K2BaCu(NO2)6 (Fmmm): calculated and measured properties

Density
- calculated, r²SCAN+U: 2.9 g/cm³
- calculated, r2SCAN: 2.91 g/cm³
- measured: 2.871 g/cm³ (orthorhombic, single crystal, measured density)

Volume
- calculated, r²SCAN+U: 14.47 Å³/atom
- calculated, r2SCAN: 14.42 Å³/atom
- measured: 14.61 Å³/atom (diffraction)